DFT results

Task: estimate the PET-OMat-S (machine-learned potential) result for SrNiGe₂ in Cmcm ((010)-plane biaxial strain: +2.4%).
Answer: atomic volume 20.7 A^3/atom

Task: estimate the DFT (r2SCAN) result for TiCoGe in P-62m (at 5 GPa).
Answer: atomic volume 13.2 A^3/atom

Task: estimate the DFT (LDA) result for TiNb₂CoCu₆ in P4mm.
Answer: atomic volume 12.6 A^3/atom

Q: What does rev-vdW-DF2 give for Mg₂TiNbIr₂Zn₂ in P4̄m2?
A: The atomic volume is 15.5 A^3/atom.

Task: estimate the rev-vdW-DF2 result for Ta6WSi in Pm-3.
Answer: atomic volume 17.1 A^3/atom

Task: estimate the DFT-PBEsol result for Al₅GaN₅As in P1.
Answer: atomic volume 12.2 A^3/atom

Task: estimate the DFT-PBEsol result for CeGa in Cmcm (+1% biaxial strain in the (001) plane).
Answer: atomic volume 24.4 A^3/atom

Q: What does hybrid DFT (HSE06) give for NaScBi₂O₆ in R3?
A: The atomic volume is 14.1 A^3/atom.

Q: What does OFR2 give for La₃Sb₂Te in P3̄m1?
A: The atomic volume is 33.6 A^3/atom.

Q: What does PET-OMAD-S (machine-learned potential) give for low-temperature monoclinic barium bismuth oxide in P2₁/c?
A: The atomic volume is 16.4 A^3/atom.
Experimentally, it has a volume of 16.36 Å³/atom (diffraction).

Q: What does DFT (r2SCAN) give for Co6HfTaTiSi6 in Fmm2?
A: The atomic volume is 12.7 A^3/atom.

Q: What does DFT (r2SCAN) give for Pd₈Ni₃Pt in P1 (-1.6% axial strain in the [100] direction)?
A: The atomic volume is 14.1 A^3/atom.

Task: estimate the PET-OMat-S (machine-learned potential) result for Sc₂In₂GaN₅ in R3m (external pressure of 20 GPa).
Answer: atomic volume 10.8 A^3/atom

Q: What does DFT-PBEsol give for Ca₂MnO₃ in Immm (+1.2% axial strain in the [010] direction)?
A: The atomic volume is 12.5 A^3/atom.

Task: estimate the DFT-PBEsol result for SmIr₃B in Pm3̄m ((001)-plane biaxial strain: -0.75%).
Answer: atomic volume 14.8 A^3/atom

Task: estimate the DFT-PBEsol result for Mg₂Y₂Rh₄SnSi₃ in C2/m (P1̄ ordering, 46% unlike pairs).
Answer: atomic volume 17.2 A^3/atom